First-principles data

Task: estimate the DFT (r2SCAN) result for BaPt2Al9 (space group I41/amd).
Answer: shear modulus 52.4 GPa, Young's modulus 132 GPa, Poisson ratio 0.26, density 6.02 g/cm³, hydrostatic bulk modulus 90.1 GPa and universal anisotropy index 0.57

Q: What does DFT (r2SCAN) give for the Ba-Ir-Zn-In compound BaIrZnIn2 (space group P4/mmm)?
A: The shear modulus is 33.4 GPa, the Young's modulus is 86.8 GPa, the Poisson ratio is 0.30, the density is 7.85 g/cm³, the hydrostatic bulk modulus is 71.4 GPa and the universal anisotropy index is 4.3.

Q: What does DFT (r2SCAN) give for the Hf-Mn-Rh-Ir compound HfMnRhIr (space group F-43m)?
A: The shear modulus is 74.0 GPa, the Young's modulus is 198 GPa, the Poisson ratio is 0.34, the density is 13.9 g/cm³, the hydrostatic bulk modulus is 202 GPa and the universal anisotropy index is 1.2.

Q: What does r2SCAN+rVV10 give for S2SeSn6Te3 (space group C2/m)?
A: The shear modulus is 29.0 GPa, the Young's modulus is 73.2 GPa, the Poisson ratio is 0.26, the density is 6.08 g/cm³, the hydrostatic bulk modulus is 50.5 GPa and the universal anisotropy index is 2.5.

Q: What does DFT (r2SCAN) give for BaBrF5Pb2 (space group P4/nmm)?
A: The shear modulus is 16.2 GPa, the Young's modulus is 43.0 GPa, the Poisson ratio is 0.33, the density is 6.99 g/cm³, the hydrostatic bulk modulus is 41.1 GPa and the universal anisotropy index is 0.99.

Task: estimate the r2SCAN+U result for Rb2NaMn3F12 (space group P-1).
Answer: shear modulus 19.7 GPa, Young's modulus 49.7 GPa, Poisson ratio 0.26, density 3.61 g/cm³, hydrostatic bulk modulus 33.6 GPa and universal anisotropy index 0.58

Task: estimate the DFT (r2SCAN) result for Ag2ScF5 (silver scandium fluoride) (space group Pnma).
Answer: shear modulus 18.5 GPa, Young's modulus 51.2 GPa, Poisson ratio 0.38, density 5.68 g/cm³, hydrostatic bulk modulus 69.3 GPa and universal anisotropy index 0.53

Q: What does DFT (r2SCAN) give for the Zr-Co-Cu compound Zr3Co8Cu (space group R3m)?
A: The shear modulus is 38.2 GPa, the Young's modulus is 106 GPa, the Poisson ratio is 0.39, the density is 8.37 g/cm³, the hydrostatic bulk modulus is 163 GPa and the universal anisotropy index is 0.49.

Q: What does DFT (r2SCAN) give for TiRh3In2 (space group P4/mmm)?
A: The shear modulus is 65.0 GPa, the Young's modulus is 174 GPa, the Poisson ratio is 0.34, the density is 10.2 g/cm³, the hydrostatic bulk modulus is 178 GPa and the universal anisotropy index is 0.78.

Task: estimate the DFT (r2SCAN) result for CaLa2Si2 (calcium lanthanum silicide) (space group P4/mbm).
Answer: shear modulus 43.5 GPa, Young's modulus 105 GPa, Poisson ratio 0.20, density 4.48 g/cm³, hydrostatic bulk modulus 59.0 GPa and universal anisotropy index 0.16

Task: estimate the r2SCAN+U result for B2CoO6Sr2 (space group C2/m).
Answer: shear modulus 49.2 GPa, Young's modulus 129 GPa, Poisson ratio 0.31, density 4.65 g/cm³, hydrostatic bulk modulus 106 GPa and universal anisotropy index 1.5

Task: estimate the DFT (r2SCAN) result for the Ti-Rh-Ir compound TiRhIr6 (space group Fm-3m).
Answer: shear modulus 213 GPa, Young's modulus 528 GPa, Poisson ratio 0.24, density 19.1 g/cm³, hydrostatic bulk modulus 336 GPa and universal anisotropy index 0.30

Q: What does DFT (r2SCAN) give for AgF4OV (space group P21/c)?
A: The shear modulus is 11.7 GPa, the Young's modulus is 30.6 GPa, the Poisson ratio is 0.31, the density is 4.56 g/cm³, the hydrostatic bulk modulus is 26.1 GPa and the universal anisotropy index is 0.68.

Q: What does DFT (r2SCAN) give for BaZnF6 (barium zinc fluoride) (space group R-3m)?
A: The shear modulus is 21.9 GPa, the Young's modulus is 58.1 GPa, the Poisson ratio is 0.33, the density is 4.68 g/cm³, the hydrostatic bulk modulus is 55.3 GPa and the universal anisotropy index is 1.0.

Q: What does r2SCAN+U give for V2F7 (vanadium fluoride) (space group C2/c)?
A: The shear modulus is 19.3 GPa, the Young's modulus is 46.8 GPa, the Poisson ratio is 0.21, the density is 3.03 g/cm³, the hydrostatic bulk modulus is 9.1 GPa and the universal anisotropy index is 11.

Task: estimate the DFT (r2SCAN) result for USi3 (uranium silicide) (space group Pm-3m).
Answer: shear modulus 97.1 GPa, Young's modulus 230 GPa, Poisson ratio 0.19, density 8.20 g/cm³, hydrostatic bulk modulus 122 GPa and universal anisotropy index 0.12
When it is measured, the density is 8.11 g/cm³.

Task: estimate the DFT (r2SCAN) result for Mg2Pd6B (magnesium palladium boride) (space group Fm-3m).
Answer: shear modulus 55.9 GPa, Young's modulus 149 GPa, Poisson ratio 0.34, density 8.87 g/cm³, hydrostatic bulk modulus 152 GPa and universal anisotropy index 0.32

Task: estimate the DFT (r2SCAN) result for the Mg-Rh compound MgRh4 (space group I4/m).
Answer: shear modulus 107 GPa, Young's modulus 272 GPa, Poisson ratio 0.28, density 10.3 g/cm³, hydrostatic bulk modulus 203 GPa and universal anisotropy index 0.50

Task: estimate the DFT (r2SCAN) result for CuSc6Se5 (copper scandium selenide) (space group C2/m).
Answer: shear modulus 52.0 GPa, Young's modulus 128 GPa, Poisson ratio 0.23, density 4.97 g/cm³, hydrostatic bulk modulus 79.0 GPa and universal anisotropy index 0.36

Task: estimate the DFT (r2SCAN) result for ordered Ba0.5Sr0.5V2N4 (space group P-31m).
Answer: shear modulus 47.2 GPa, Young's modulus 122 GPa, Poisson ratio 0.29, density 4.35 g/cm³, hydrostatic bulk modulus 92.3 GPa and universal anisotropy index 0.31

Task: estimate the DFT (r2SCAN) result for the Mg-Rh-Zn compound Mg3Rh3Zn (space group Cmmm).
Answer: shear modulus 49.9 GPa, Young's modulus 129 GPa, Poisson ratio 0.29, density 6.56 g/cm³, hydrostatic bulk modulus 101 GPa and universal anisotropy index 0.10

Q: What does r2SCAN+rVV10 give for CsAu3Se2 (cesium gold selenide) (space group P-3m1)?
A: The shear modulus is 8.0 GPa, the Young's modulus is 21.1 GPa, the Poisson ratio is 0.32, the density is 8.33 g/cm³, the hydrostatic bulk modulus is 18.4 GPa and the universal anisotropy index is 3.5.

Task: estimate the DFT (r2SCAN) result for ZnSn2F6 (zinc tin fluoride) (space group P21/c).
Answer: shear modulus 7.1 GPa, Young's modulus 17.6 GPa, Poisson ratio 0.23, density 4.21 g/cm³, hydrostatic bulk modulus 9.7 GPa and universal anisotropy index 2.1

Task: estimate the DFT (r2SCAN) result for BaSnTeO6 (space group P-31c).
Answer: shear modulus 41.4 GPa, Young's modulus 108 GPa, Poisson ratio 0.31, density 5.56 g/cm³, hydrostatic bulk modulus 85.9 GPa and universal anisotropy index 1.2

Task: estimate the DFT (r2SCAN) result for the Ag-Zn-Al compound Ag4ZnAl2 (space group R-3m).
Answer: shear modulus 20.6 GPa, Young's modulus 57.6 GPa, Poisson ratio 0.40, density 7.62 g/cm³, hydrostatic bulk modulus 92.3 GPa and universal anisotropy index 6.2

Task: estimate the DFT (r2SCAN) result for CaRuF5 (space group P21/c).
Answer: shear modulus 25.2 GPa, Young's modulus 65.4 GPa, Poisson ratio 0.30, density 3.86 g/cm³, hydrostatic bulk modulus 50.4 GPa and universal anisotropy index 3.7

Q: What does DFT (r2SCAN) give for Ti3PtN (space group Pm-3m)?
A: The shear modulus is 113 GPa, the Young's modulus is 289 GPa, the Poisson ratio is 0.28, the density is 8.62 g/cm³, the hydrostatic bulk modulus is 217 GPa and the universal anisotropy index is 0.24.

Task: estimate the DFT (r2SCAN) result for Hf4NbN5 (hafnium niobium nitride) (space group I4/m).
Answer: shear modulus 161 GPa, Young's modulus 406 GPa, Poisson ratio 0.26, density 12.7 g/cm³, hydrostatic bulk modulus 287 GPa and universal anisotropy index 0.70

Task: estimate the DFT (r2SCAN) result for MgNi4Ga3 (space group R-3m).
Answer: shear modulus 56.3 GPa, Young's modulus 150 GPa, Poisson ratio 0.33, density 7.93 g/cm³, hydrostatic bulk modulus 149 GPa and universal anisotropy index 2.0

Task: estimate the DFT (r2SCAN) result for ScZrTi2N4 (space group P2/m).
Answer: shear modulus 180 GPa, Young's modulus 439 GPa, Poisson ratio 0.22, density 5.66 g/cm³, hydrostatic bulk modulus 263 GPa and universal anisotropy index 0.06

Q: What does DFT (r2SCAN) give for Nb2RuB2 (space group P4/mbm)?
A: The shear modulus is 169 GPa, the Young's modulus is 423 GPa, the Poisson ratio is 0.25, the density is 8.64 g/cm³, the hydrostatic bulk modulus is 283 GPa and the universal anisotropy index is 0.39.

Task: estimate the DFT (r2SCAN) result for Ti (space group Ibam).
Answer: shear modulus 47.4 GPa, Young's modulus 125 GPa, Poisson ratio 0.31, density 4.60 g/cm³, hydrostatic bulk modulus 111 GPa and universal anisotropy index 0.39
Experiment gives Ti (P63/mmc) a shear modulus of 46 GPa (ultrasonic pulse-echo), a Poisson's ratio of 0.345 (polycrystal) and a bulk modulus of 106 GPa (298 K). Experiment gives Ti (hcp, P63/mmc) a Young's modulus of 117 GPa. Experiment gives Ti (α, hexagonal, P63/mmc) a density of 4.5 g/cm³.